LDA run on IrNi₅ [P6̄2m], under biaxial strain of +0.75% in the (0001) plane finished: volume = 10.9 Å³ per atom
PBEsol run on CsMnBiCl₆ [P312] finished: volume = 33.9 Å³ per atom
PET-OMat-S+D3(BJ) (machine-learned potential) run on C₁₀H₂₄Cu₂N₄O₈ [P1̄] (remark: not the ground state) finished: volume = 8.5 Å³ per atom [expt.: volume 8.57 Å³/atom (123 K, diffraction)]
TM run on lanthanum bismuthide [P4/mmm], P = 4.5 GPa finished: volume = 29.2 Å³ per atom
PET-OMat-S (machine-learned potential) run on ScTiMn₄ [P4/mmm] finished: volume = 13.3 Å³ per atom
LAK run on MgMnRh₂ [Fm3̄m] (remark: not the ground state) finished: volume = 15.0 Å³ per atom
r²SCAN run on β-tellurium trioxide, ε_[0001] = -1.6%, uniaxial finished: volume = 11.5 Å³ per atom [expt.: unstrained TeO3 (R-3c): volume 11.27 Å³/atom (diffraction)]
rSCAN run on tetragonal silicon disulfide, P = 6 GPa finished: volume = 19.1 Å³ per atom [expt.: SiS2 (I-42d) at ambient pressure: volume 21.34 Å³/atom (diffraction)]
PBEsol run on FeNi₄Cu₂ [C2/m] finished: volume = 10.7 Å³ per atom
PBEsol run on USAs [P4/nmm] finished: volume = 19.1 Å³ per atom [expt.: volume 20.41 Å³/atom (diffraction)]
PBEsol run on Ca₆SbP₅ [P31m] finished: volume = 24.8 Å³ per atom
HSE06+D3 run on SbS₂ [C2/m] finished: volume = 24.2 Å³ per atom
rigid-ion Morse (force field) run on Ca₃MgGe₄O₁₂ [Pm] finished: volume = 10.3 Å³ per atom
r²SCAN run on LiBa₄Nb₃O₁₂ [Im3̄m] finished: volume = 13.9 Å³ per atom [expt.: LiBa4Nb3O12 (P63mc): volume 13.91 Å³/atom (diffraction)]
r2SCAN-L run on Ag [Im-3m], at 7.5 GPa finished: volume = 16.6 Å³ per atom [expt.: Ag (Fm-3m) at ambient pressure: volume 17.05 Å³/atom (293 K, diffraction)]
rev-vdW-DF2 run on germane [C2/c], P = 2 GPa finished: volume = 10.6 Å³ per atom
PBEsol run on Co₂In [C2/m] finished: volume = 13.6 Å³ per atom
PBEsol run on FeCo₃Pt₃ [R3m] finished: volume = 12.9 Å³ per atom
PET-MAD-S 1.6 (machine-learned potential) run on YScSb [P4/nmm] finished: volume = 25.7 Å³ per atom
rVV10 run on MgPtSn [F-43m] finished: volume = 22.0 Å³ per atom
LAK run on Ruddlesden-Popper Ba₂ZrO₄ [I4/mmm], ε_[001] = +3%, uniaxial finished: volume = 17.7 Å³ per atom [expt.: unstrained Ba2ZrO4 (I4/mmm): volume 17.16 Å³/atom (diffraction)]
r2SCAN+D3(BJ) run on C₃H₉ClSi [P2₁/m] (remark: doubtful: two programs disagree under rVV10) finished: volume = 10.8 Å³ per atom [expt.: volume 11.72 Å³/atom (157 K, diffraction)]
HSE06 run on Rb₄CuAu₃O₈ [Cm], P = 2 GPa finished: volume = 19.9 Å³ per atom
PET-OMat-S (machine-learned potential) run on TaRhPtZn [I4̄m2] finished: volume = 15.2 Å³ per atom
r²SCAN run on BaCu₄As₂ [R3̄m], under biaxial strain of +0.8% in the (0001) plane finished: volume = 18.1 Å³ per atom [expt.: unstrained BaCu4As2 (R-3m): volume 18.09 Å³/atom (diffraction)]
PBEsol run on SrScF₅ [Immm] finished: volume = 17.3 Å³ per atom
PBEsol run on ZrPtNi₃Pd [Cm], ordered, space group Cm, 42% unlike pairs finished: volume = 13.4 Å³ per atom
r²SCAN run on Ti₅Si [P6̄2m], P = 5 GPa finished: volume = 15.6 Å³ per atom
PBEsol run on Ba₃Mg₂Cu₂As₄ [P3̄m1] finished: volume = 25.1 Å³ per atom
PBEsol run on ordered In₀.₅Al₀.₅P₀.₅Sb₀.₅ [P2₁/m], under biaxial strain of +2% in the (001) plane finished: volume = 22.8 Å³ per atom
r2SCAN+D3(BJ) run on C₈H₁₀N₂O₃ [Cc], P = 4 GPa finished: volume = 7.7 Å³ per atom [expt.: C8H10N2O3 (Cc) at ambient pressure: volume 10.17 Å³/atom (223 K, diffraction)]
PET-OMAD-S (machine-learned potential) run on CaZn₂Ga [R3̄m] finished: volume = 20.0 Å³ per atom